{"compound": "WSSe", "system": "2D form, under an in-plane biaxial strain of +2.4%", "method": "HSE06@PBE", "calculated band gap [eV]": 1.92}
{"compound": "monoclinic ordered Ge0.5Si2.5N4", "space_group": "Pm", "system": "(001) biaxial strain, ε = -1%", "method": "r²SCAN", "longest center-to-vertex distance in the N coordination polyhedron [Å]": 1.824, "out-of-plane strain ε_⊥ for the (001) orientation [%]": 0.687}
{"compound": "InAl2As3", "space_group": "P3m1", "system": "+0.8% uniaxial strain along [0001]", "method": "GGA-PBEsol", "average lateral strain [%]": -0.177}
{"compound": "cubic ScSi3", "space_group": "Pm-3m", "method": "LDA", "G_VRH [GPa]": 52.04, "Young's modulus (Voigt–Reuss–Hill average) [GPa]": 133.9, "elastic constant C11 [GPa]": 150.9, "elastic constant C12 [GPa]": 81.13, "elastic constant C44 [GPa]": 68.05, "ν (Hill average)": 0.286}
{"compound": "tetragonal ordered W0.5Mo0.5Ge0.5Si1.5", "space_group": "P4mm", "method": "GGA-PBE", "density of states within about 0.4 eV of the Fermi energy [states/eV per atom]": 0.155}
{"compound": "tetragonal ordered In0.5Ga0.5YN2", "space_group": "P-42m", "method": "GGA-PBE", "harmonic mean of the directional hole effective masses [m₀]": 1.742, "G_VRH [GPa]": 36.22, "Young's modulus (Voigt–Reuss–Hill average) [GPa]": 98.68, "elastic constant C11 [GPa]": 151.3, "elastic constant C12 [GPa]": 107.2}
{"compound": "cubic ScPb2BiO6", "space_group": "Fm-3m", "method": "r²SCAN+rVV10", "remark": "doubtful", "harmonic mean of the directional hole effective masses [m₀]": 1.576}
{"compound": "FeBr3", "space_group": "R-3", "system": "+1.2% biaxial strain in the (0001) plane", "method": "rVV10", "max. atomic spin moment m_s [Bohr magnetons]": 3.599, "total energy per atom referenced to zero strain [meV/atom]": 1.249, "mean in-plane stress σ_∥ (positive = tensile) [GPa]": 0.587, "lab value": "unstrained FeBr3 (R-3): ordered moment 4.9 μB (single crystal, for Fe, 4.8 K, single-crystal neutron diffraction)"}
{"compound": "rock-salt CsF", "space_group": "Fm-3m", "method": "GGA-PBEsol", "remark": "without LO-TO splitting", "top zone-centre optical mode [cm-1]": 119, "lab value": "CsF (Fm-3m): highest zone-centre phonon 127 cm⁻¹ (film, far-infrared transmission)"}
{"compound": "trigonal GaB5N5P", "space_group": "P3m1", "system": "(0001) biaxial strain, ε = -2.4%", "method": "GGA-PBE", "remark": "doubtful", "density of states within about 0.4 eV of the Fermi energy [states/eV per atom]": 0.069}
{"compound": "Mg3SnSe2Te2", "space_group": "Pmmm", "system": "+0.75% uniaxial strain along [001]", "method": "GGA-PBEsol", "volume per atom [Å³ per atom]": 24.9}
{"compound": "WSiC2", "space_group": "Cm", "method": "LAK", "remark": "doubtful: it includes the strain energy of another functional's geometry", "E_f [eV per atom]": 0.28}
{"compound": "W2S3Se", "system": "sheet, +1% uniaxial strain in its plane, at right angles to a shortest lattice vector, other dimensions held", "method": "GGA-PBE", "calculated band gap [eV]": 1.80}
{"compound": "cubic NaSrIn3P4", "space_group": "P-43m", "method": "HSE06@PBE", "calculated band gap [eV]": 0.85}
{"compound": "orthorhombic TaW6", "space_group": "Fmmm", "system": "(010) biaxial strain, ε = +1%", "method": "GGA-PBE", "density of states within about 0.2 eV of the Fermi energy [states/eV per atom]": 0.393, "total energy per atom referenced to zero strain [meV/atom]": 4.395, "mean in-plane stress σ_∥ (positive = tensile) [GPa]": 4.675}
{"compound": "orthorhombic silver sulphide (Ag2S)", "space_group": "Cmcm", "method": "HSE06", "calculated E_g (direct) [eV]": 2.165, "lab value": "Ag2S (P21/c): band gap 1.1 eV (approximate)"}
{"compound": "Ti5RhAl10", "space_group": "P4mm", "method": "LDA", "remark": "doubtful: it includes the strain energy of another functional's geometry", "E_f [eV per atom]": -0.49}
{"compound": "rhombohedral YNbCS", "space_group": "R3m", "method": "r²SCAN", "density of states within about 0.2 eV of the Fermi energy [states/eV per atom]": 0.246, "mean Fermi velocity ⟨v_F⟩ [10⁵ m/s]": 3.187}
{"compound": "tetragonal ZnCdAl", "space_group": "P4mm", "system": "-3% axial strain in the [110] direction", "method": "LDA", "density of states within about 0.2 eV of the Fermi energy [states/eV per atom]": 0.258, "mean Fermi velocity ⟨v_F⟩ [10⁵ m/s]": 10.64, "total energy per atom referenced to zero strain [meV/atom]": 5.620, "uniaxial stress σ (positive in tension) [GPa]": -3.730}
{"compound": "tetragonal KTi2TaO6", "space_group": "P4mm", "system": "pressure: 5 GPa", "method": "GGA-PBE", "remark": "not the ground state", "density of states within about 0.2 eV of the Fermi energy [states/eV per atom]": 0.216, "DOS spin polarization near E_F [%]": 68.78, "max. atomic spin moment m_s [Bohr magnetons]": 0.965}
{"compound": "SnSi2O6", "space_group": "C222", "system": "+2% uniaxial strain along [010]", "method": "LDA", "volume per atom [Å³ per atom]": 15.8}
{"compound": "Ru2CoSn", "space_group": "P4/mmm", "method": "GGA-PBEsol", "magnetic moment per atom [μ_B/atom]": 0.72}
{"compound": "tetragonal scandium orthophosphate (ScPO4)", "space_group": "I-4", "system": "(001) biaxial strain, ε = +1.6%", "method": "GGA-PBEsol", "remark": "doubtful", "harmonic mean of the directional hole effective masses [m₀]": 1.978}
{"compound": "monoclinic WGeSiO6", "space_group": "P2", "system": "(001) biaxial strain, ε = -2%", "method": "PET-MAD-S 1.6 (machine-learned potential)", "volume per atom [Å³ per atom]": 15.2}